Simulation summary

Task: estimate the BLYP result for YB6 in Pm-3m, No. 221.
Answer: compression modulus 165 GPa
Experiment gives YB6 (Pm-3m) a bulk modulus of 165.9 GPa (cubic CaB6-type, 300 K, synchrotron X-ray diffraction in diamond anvil cell).

Q: What does LAK give for MgPb2Hg3S6 in P4/mmm, No. 123 (remark: doubtful)?
A: The density of states N(E) averaged over approximately EF ± 0.4 eV is 0.189 states/eV per atom.

Task: estimate the HSE06 result for open-framework Si (Si24).
Answer: calculated Eg^dir 1.172 eV
When it is measured, the smallest direct gap is 1.39 eV (powder, optical absorption edge).

Task: estimate the LDA result for CdCl2-type NiCl2.
Answer: volume 17.4 A^3/atom
When it is measured, the volume is 20.31 Å³/atom (diffraction).

Task: estimate the HSE06@PBE result for Ba2In2O5 in Ima2 (+2% uniaxial strain along [100], other dimensions held).
Answer: calculated band gap 2.18 eV
When Ba2In2O5 (Ima2) is measured, the optical gap is 2.94 eV (at an unstated temperature, by diffuse reflectance spectroscopy, on a polycrystal).

Q: What does PET-OMat-S (machine-learned potential) give for Na6GeS in P-6m2?
A: The single-crystal elastic constant C11 is 24.44 GPa, the single-crystal elastic constant C12 is 26.36 GPa, the single-crystal elastic constant C13 is 7.15 GPa, the single-crystal elastic constant C33 is 40.52 GPa and the single-crystal elastic constant C44 is 6.80 GPa.

Task: estimate the HSE06@PBE result for matlockite-type BiOI.
Answer: calculated band gap 2.34 eV
Experimentally, BiOI (P4/nmm) has a band gap of 1.75 eV (tetragonal matlockite (PbFCl type)).

Task: estimate the HSE06@PBE result for B6N5As in P-6m2, No. 187.
Answer: calculated Eg^dir 0.586 eV

Task: estimate the MEAM (force field) result for L12 FePd3 in Pm-3m, No. 221 ((110)-plane biaxial strain: +0.8%).
Answer: E(ε) − E(0) 1.340 meV atom⁻¹ and half-trace of the in-plane stress tensor (compression negative) 1.881 GPa

Q: What does rev-vdW-DF2 give for Sn3S4Se2 in P3m1, No. 156?
A: The E_form is -0.44 eV/atom.

Task: estimate the PET-OMAD-S (machine-learned potential) result for Mg2ZnSi2 in P2/c, No. 13.
Answer: VRH shear modulus G 18.77 GPa and E_VRH 50.88 GPa

Task: estimate the PBEsol result for BaZrO2Se in P4/mmm, No. 123.
Answer: VRH shear modulus G 62.25 GPa, E_VRH 156.7 GPa, single-crystal elastic constant C11 245.9 GPa, single-crystal elastic constant C12 119.8 GPa and single-crystal elastic constant C13 27.34 GPa

Q: What does PBEsol give for Ga2AlSbAs2 in P3m1, No. 156 (remark: without LO-TO splitting)?
A: The ω_max(Γ) is 360 cm-1.

Task: estimate the PBEsol result for InAlBi2 in R3m, No. 160 (biaxially strained by +1.6% in the (0001) plane, cell otherwise fixed).
Answer: E(ε) − E(0) 4.639 meV atom⁻¹ and half-trace of the in-plane stress tensor (compression negative) 1.400 GPa

Q: What does vdW-DF-cx give for CdSnO2 in P4mm, No. 99 (remark: doubtful: it relaxed to a cell whose proportions differ from the given one's by over 8%)?
A: The E_form is -1.17 eV/atom.

Q: What does PET-OMat-S (machine-learned potential) give for Ta2V3Mo3 in Pmm2, No. 25?
A: The volume is 15.5 A^3/atom.